First-principles data

NaErO<sub>2</sub> (R-3m) | r2SCAN meta-GGA | volume: 13.3 Å³ per atom [expt.: volume = 13.72 Å³/atom (diffraction)]
lithium metaborate (Pca2<sub>1</sub>) | r2SCAN meta-GGA | volume: 7.2 Å³ per atom [expt.: LiBO2 (P21/c): volume = 9.26 Å³/atom (diffraction)]
EuPb (P4/mmm) | DFT (PBE) | volume: 31.8 Å³ per atom [expt.: volume = 31.31 Å³/atom (diffraction)]
Heusler YPd<sub>2</sub>Pb | r2SCAN meta-GGA | volume: 20.0 Å³ per atom [expt.: volume = 19.46 Å³/atom (diffraction)]
Eu3CuBe2Ge3 (P-6m2) | r2SCAN meta-GGA | volume: 20.8 Å³ per atom
vanadium tribromide (R-3c) | r2SCAN+U | volume: 25.9 Å³ per atom
Zr<sub>5</sub>AlSn<sub>3</sub> (P6<sub>3</sub>/mcm) | DFT (PBE) | volume: 21.7 Å³ per atom [expt.: volume = 21.16 Å³/atom (diffraction)]
Tl<sub>4</sub>Au<sub>5</sub>Te<sub>4</sub> (C2/m) | DFT (PBEsol) | volume: 28.1 Å³ per atom
MgCN2 (C2/m) | r2SCAN meta-GGA | volume: 10.6 Å³ per atom
lithium tungsten oxide (I-42d), ISPIN = 1 | DFT (PBE) | volume: 13.1 Å³ per atom [expt.: Li2WO4 (C2/c): volume = 10.36 Å³/atom (diffraction)]
La<sub>4</sub>C<sub>2</sub>TeCl<sub>2</sub> (P-3m1) | r2SCAN+D4 | volume: 26.7 Å³ per atom
Rb<sub>2</sub>CaMgF<sub>6</sub> (Fm-3m) | r2SCAN meta-GGA | volume: 15.2 Å³ per atom
Os<sub>8</sub>IrB (P-6m2) | DFT (PBE) | volume: 13.5 Å³ per atom
cubic KSrTiOsO6 (F-43m, #216) | r2SCAN+U | volume: 11.9 Å³ per atom
Li2MnSiO4 (Cm) | r2SCAN+U | volume: 10.6 Å³ per atom [expt.: Li2MnSiO4 (Pmn21): volume = 10.52 Å³/atom (295 K, diffraction)]
SrLaMgRuO6 (P21/m) | r2SCAN meta-GGA | volume: 12.2 Å³ per atom